PBE+D3 gives Li2In2SiS6 in Cc a ΔE<sub>f</sub> of -0.91 eV atom⁻¹.
AM05 gives rock-salt lithium bromide in Fm-3m, No. 225 a ΔE<sub>f</sub> of -1.51 eV atom⁻¹. Experimentally, LiBr (Fm-3m) has a formation enthalpy of -83.9 kcal/mol (NaCl type, 298 K).
GGA-PBEsol predicts that α-sodium metavanadate in C2/c, No. 15 has a ΔE<sub>f</sub> of -2.33 eV atom⁻¹. Measurements on NaVO3 (C2/c) find a formation enthalpy of -1145.8 kJ/mol, or -2.3751 eV/atom (298 K).
r²SCAN gives Nb<sub>3</sub>Se<sub>5</sub>Cl<sub>7</sub> in P2<sub>1</sub>/m, No. 11 a ΔE<sub>f</sub> of -1.21 eV atom⁻¹.
vdW-DF3-opt2 predicts that C14 CaMg<sub>2</sub> has a ΔE<sub>f</sub> of -0.14 eV atom⁻¹. As measured, it has a formation enthalpy of -39.42 kJ/mol (acid solution calorimetry).
HSE06, corrected for spin-orbit coupling gives niobium tin carbide MAX phase in P6<sub>3</sub>/mmc, No. 194 a ΔE<sub>f</sub> of -0.54 eV atom⁻¹.
GGA-PBEsol predicts that C15 GdAl<sub>2</sub> has a ΔE<sub>f</sub> of -0.54 eV atom⁻¹.
rVV10 predicts that BaCuTeF in P4/nmm, No. 129 has a ΔE<sub>f</sub> of -1.99 eV atom⁻¹.
r²SCAN0 predicts that double perovskite Cs2NaFeCl6 in Fm-3m has a ΔE<sub>f</sub> of -1.96 eV atom⁻¹.
vdW-DF-cx gives Ba3MgTa2O9 in P-3m1 a ΔE<sub>f</sub> of -3.20 eV atom⁻¹.
PET-MAD (a learned potential that was trained on r²SCAN), at its own relaxed structure and not DFT's predicts that AlB2-type zirconium diboride has a ΔE<sub>f</sub> of -1.07 eV atom⁻¹. In the lab, it shows a formation enthalpy of -324 kJ/mol (298 K).
r²SCAN+rVV10 predicts that spinel CdIn2O4 in Fd-3m has a ΔE<sub>f</sub> of -1.75 eV atom⁻¹.
r²SCAN0 gives MnGeO3 in Pbca a ΔE<sub>f</sub> of -2.02 eV atom⁻¹.
r²SCAN+D3 predicts that Ag<sub>2</sub>VI<sub>3</sub>O<sub>11</sub> in Pbca, No. 61 has a ΔE<sub>f</sub> of -0.76 eV atom⁻¹.
r²SCANh predicts that orthorhombic silicon diselenide in Ibam, No. 72 has a ΔE<sub>f</sub> of -0.54 eV atom⁻¹. Experiment gives it a formation enthalpy of -180 kJ/mol (298 K, thermochemical tables).
r²SCAN gives FeB-type MnB in Pnma a ΔE<sub>f</sub> of -0.47 eV atom⁻¹. In the lab, it shows a formation enthalpy of -0.3903 eV/atom (298 K).